crystal  space group  theory  result  experimental value
triclinic Cs2RbNp2O7  P-1  r²SCAN+U  largest sphere-integrated spin magnetic moment 1.65 μ_B  -
orthorhombic Co2Se2ICl  Pmm2  r²SCAN+rVV10  largest sphere-integrated spin magnetic moment 0.28 μ_B  -
tetragonal Ti3TaPd2  P4/mmm  DFT-r2SCAN  largest sphere-integrated spin magnetic moment 0.78 μ_B  -
FePt5As  P4/mmm  DFT-r2SCAN  largest sphere-integrated spin magnetic moment 3.69 μ_B  -
MgCoIn2  Imm2  DFT-r2SCAN  largest sphere-integrated spin magnetic moment 1.17 μ_B  -
tetragonal Na2Fe2OSe2  I4/mmm  DFT-r2SCAN  largest sphere-integrated spin magnetic moment 3.22 μ_B; min E(other magnetic orders) − min E(altermagnetic orders) -51 meV per magnetic atom  ordered moment = 3 μB (powder, for Fe, 57Fe Mössbauer hyperfine field extrapolated to 0 K)
NiPt9Ga2  P4/mmm  DFT-r2SCAN  largest sphere-integrated spin magnetic moment 1.13 μ_B  -
trigonal Li2UI6  P-31c  r²SCAN+rVV10  largest sphere-integrated spin magnetic moment 2.08 μ_B  -
tetragonal CoIr3Ga4  I4/mmm  DFT-r2SCAN  largest sphere-integrated spin magnetic moment 1.34 μ_B  -
orthorhombic ScTi2Al3  Imma  DFT-r2SCAN  largest sphere-integrated spin magnetic moment 0.96 μ_B  -
monoclinic Cr2Rh3Ir4  C2/m  DFT-r2SCAN  largest sphere-integrated spin magnetic moment 2.51 μ_B  -
orthorhombic Mg2CoZn  Imm2  DFT-r2SCAN  largest sphere-integrated spin magnetic moment 1.65 μ_B  -
rhombohedral BaFe3(CO3)4  R3  r²SCAN+U  largest sphere-integrated spin magnetic moment 3.47 μ_B  -
orthorhombic Ti5Co2Zn4  Pbam  DFT-r2SCAN  largest sphere-integrated spin magnetic moment 0.78 μ_B; avg. spin splitting (VBM − 1 eV to VBM) 0.022 eV; mean spin-splitting energy over the first 1 eV of the unoccupied bands 0.017 eV; maximum current spin polarization 16 %; min E(other magnetic orders) − min E(altermagnetic orders) 1.7 meV per magnetic atom  -
monoclinic Al2TiI2Br6  C2/m  r²SCAN+U+rVV10  largest sphere-integrated spin magnetic moment 1.63 μ_B  -
monoclinic K2Ce2US6  C2/m  r²SCAN+rVV10  largest sphere-integrated spin magnetic moment 1.92 μ_B  -
triclinic Sc13Co2  P-1  DFT-r2SCAN  largest sphere-integrated spin magnetic moment 0.46 μ_B  -
orthorhombic Ba2Fe6O11  Pnnm  r²SCAN+U  largest sphere-integrated spin magnetic moment 3.99 μ_B; avg. spin splitting (VBM − 1 eV to VBM) 0.002 eV; mean spin-splitting energy over the first 1 eV of the unoccupied bands 0.001 eV; min E(other magnetic orders) − min E(altermagnetic orders) 15 meV per magnetic atom  -
orthorhombic CaFe2In3  Cmcm  DFT-r2SCAN  largest sphere-integrated spin magnetic moment 2.81 μ_B; min E(other magnetic orders) − min E(altermagnetic orders) -294 meV per magnetic atom  -
monoclinic LaY3Mg  C2/m  DFT-r2SCAN  largest sphere-integrated spin magnetic moment 0.32 μ_B  -
trigonal FeCo3Ga2  P-3m1  DFT-r2SCAN  largest sphere-integrated spin magnetic moment 2.99 μ_B  -
triclinic FeVMoO7  P-1  r²SCAN+U  largest sphere-integrated spin magnetic moment 4.01 μ_B  ordered moment = 4 μB (for Fe, at 4 K, by neutron diffraction)
β-Sr2VO4  -  r²SCAN+U  largest sphere-integrated spin magnetic moment 0.72 μ_B; avg. spin splitting (VBM − 1 eV to VBM) 0.001 eV; mean spin-splitting energy over the first 1 eV of the unoccupied bands 0.003 eV; min E(other magnetic orders) − min E(altermagnetic orders) 0.2 meV per magnetic atom  -
cubic CoRhZnGe  F-43m  DFT-r2SCAN  largest sphere-integrated spin magnetic moment 1.27 μ_B  -